First-principles data

| Crystal | Symmetry | System | Functional | Remark | Theoretical band-gap energy [eV] | expt. |
|---|---|---|---|---|---|---|
| B33 NiTi | Cmcm | -0.5% equibiaxial strain in (001) | HSEsol | - | 0.00 | unstrained NiTi (austenite, Pm-3m): band gap = 0 eV (metallic, no gap) |
| InAl2P3 | I-4m2 | +2% uniaxial strain along [001] | HSE | - | 2.18 | - |
| In$_2$N$_4$ScY | I-4m2 | biaxially strained by +4.5% in the (001) plane, cell otherwise fixed | HSE | - | 1.81 | - |
| SiTi$_5$ | R32 | - | N12-SX | - | 0.00 | - |
| ZrMoSe3Te | P3m1 | +1.5% shear strain between [1-100] and [0001] | LDA | - | 0.00 | - |
| AsB$_2$P | P-4m2 | - | HSE | - | 1.81 | - |
| MnAlSn | Pnma | - | HSE | doubtful: the k-points may have missed a band edge, or a crossing of bands | 1.82 | - |
| HfO$_6$SbY | P312 | - | HSE | - | 5.11 | - |
| AsGa$_2$InP$_2$ | I-4m2 | under 6 GPa | rSCAN | - | 1.50 | - |
| C$_5$TiW$_4$ | Amm2 | - | r²SCAN+SOC | - | 0.00 | - |
| S$_2$Se$_4$SnZr$_2$ | P3m1 | - | HISS | - | 1.27 | - |
| Pb4SeS2Te | Pmmm | - | DD-r²SCANH | - | 0.56 | - |
| CdZnSSe | Pmm2 | +1.2% biaxial strain in the (001) plane | HSE | - | 2.03 | Cd0.5Zn0.5S0.5Se0.5 (wurtzite, P63mc): band gap = 2.45 eV (film, 300 K, optical transmission) |
| CoLaY | Immm | +1.6% strain applied along the [100] axis | HSE12 | - | 0.00 | - |
| Ga$_2$SnTe | I-42d | - | GW (G0W0 from HSE06) | - | 0.86 | - |
| Cd$_2$Cl$_2$F$_4$InTl | I4mm | under 4 GPa | LDA | - | 1.23 | - |
| Ca$_2$FP | Pmmn | +1% equibiaxial strain in (001) | evGW0@r²SCAN | - | 2.70 | - |
| CSi$_2$Sn | Fmm2 | - | HSE | - | 0.39 | - |
| ordered In$_{0.75}$Al$_{0.25}$Sb$_{0.5}$As$_{0.5}$ | C2 | under 2 GPa | GLLB-SC | - | 0.77 | - |
| tungsten thiotetrachloride (WSCl$_4$) | P-1 | - | rVV10 | - | 1.65 | - |
| Tl2CdZnF6 | Fm-3m | on the lattice of Cs2CdZnF6 | evGW0@r²SCAN | - | 6.95 | - |
| RbScGeBr5Cl | P1 | - | HSE | - | 3.93 | - |
| CrAu8 | I4/mmm | - | GGA-PBEsol | - | 0.00 | - |
| Li$_4$RaSb$_2$ | R-3m | - | revTPSS | - | 0.53 | - |